Calculated properties

## yttrium cobaltite (YCoO3) (P21/m, no. 11)
r2SCAN+U results
formation energy per atom: -2.61 eV atom⁻¹

## caesium tantalate (CsTaO3) (Pbcm, no. 57)
r²SCAN results
formation energy per atom: -2.69 eV atom⁻¹

## SrSnF6 (R-3)
r²SCAN results
formation energy per atom: -3.32 eV atom⁻¹

## NaLuSnO4 (Pnma)
r2SCAN+rVV10 results
formation energy per atom: -2.62 eV atom⁻¹

## florenskyite (TiFeP)
r²SCAN results
formation energy per atom: -0.97 eV atom⁻¹

## vanadium gold aluminum carbide (V2Au6AlC) (P2/m, no. 10)
r²SCAN results
formation energy per atom: -0.26 eV atom⁻¹

## Ce2SnS5 (Pbam)
r²SCAN results
formation energy per atom: -1.70 eV atom⁻¹

## potassium beryllium antimonide (KBeSb) (P63/mmc, no. 194)
r2SCAN+rVV10 results
formation energy per atom: -0.36 eV atom⁻¹

## Ac4Ir16B16H (P1, no. 1), treated as non-magnetic
r²SCAN results
formation energy per atom: -0.55 eV atom⁻¹

## tin fluoride (SnF3) (R-3, no. 148)
r2SCAN+rVV10 results
formation energy per atom: -2.61 eV atom⁻¹

## lead tin telluride (Pb5Sn4Te10) (R-3m, no. 166)
r²SCAN results
formation energy per atom: -0.35 eV atom⁻¹

## tetragonal YOCl (P4/nmm)
r2SCAN+D4 results
formation energy per atom: -3.49 eV atom⁻¹
measured: formation enthalpy = -1005 kJ/mol (powder, 298 K, solution calorimetry in 4 N HCl)

## actinium copper sulfide (AcCuS2) (P21/c, no. 14)
r²SCAN results
formation energy per atom: -1.70 eV atom⁻¹

## tungsten molybdenum carbide (W2MoC3) (R32, no. 155)
r²SCAN results
formation energy per atom: -0.17 eV atom⁻¹

## rubidium sodium oxide (RbNaO) (P4/nmm, no. 129)
r2SCAN+rVV10 results
formation energy per atom: -1.27 eV atom⁻¹

## HgTeO2F4 (P-1)
r2SCAN+rVV10 results
formation energy per atom: -1.64 eV atom⁻¹

## Li-Zn compound Li2Zn (I4/mmm, no. 139)
GGA-PBE results
formation energy per atom: -0.12 eV atom⁻¹

## rock-salt LaSe (Fm-3m)
GGA-PBE results
formation energy per atom: -1.99 eV atom⁻¹
measured: formation enthalpy = -398.5 kJ/mol (298.15 K, derived from measured atomisation enthalpy, Knudsen effusion mass spectrometry)

## LiPbF3 (Amm2)
r²SCAN results
formation energy per atom: -2.79 eV atom⁻¹

## sodium calcium scandium bromide (NaCaScBr6) (Fdd2, no. 43)
r2SCAN+rVV10 results
formation energy per atom: -2.02 eV atom⁻¹

## gallium aluminum selenide (GaAlSe2) (P-3m1, no. 164)
HSE06+D3 results
formation energy per atom: -0.73 eV atom⁻¹

## holmium platinum copper silicide (HoPtCuSi2) (P4/nmm, no. 129)
GGA-PBEsol results
formation energy per atom: -0.89 eV atom⁻¹

## Gd-Ni-Pb compound Gd2Ni2Pb (Cmmm, no. 65)
r²SCAN results
formation energy per atom: -0.47 eV atom⁻¹

## calcium gold silicide (Ca2AuSi) (C2/m, no. 12)
r²SCAN results
formation energy per atom: -0.69 eV atom⁻¹

## Ba-Mg-Al compound Ba3MgAl8 (R-3m, no. 166)
r²SCAN results
formation energy per atom: -0.21 eV atom⁻¹

## LaBS3 (Pna21, no. 33)
r²SCAN results
formation energy per atom: -1.56 eV atom⁻¹

## cerium rhodium arsenide (CeRhAs) (Pnma, no. 62)
r2SCAN+rVV10 results
formation energy per atom: -1.24 eV atom⁻¹

## NaLi3SiO4 (P1, no. 1)
r²SCAN results
formation energy per atom: -2.47 eV atom⁻¹

## Tc2Al2GeSi (Pc, no. 7)
r²SCAN results
formation energy per atom: -0.53 eV atom⁻¹

## palladium platinum tin phosphide (Pd4PtSnP) (Pmma, no. 51)
r²SCAN results
formation energy per atom: -0.54 eV atom⁻¹

## Ta-Be compound Ta2Be (I4/mcm, no. 140)
r²SCAN results
formation energy per atom: -0.19 eV atom⁻¹

## K2NaP (P63/mmc)
r2SCAN+rVV10 results
formation energy per atom: -0.42 eV atom⁻¹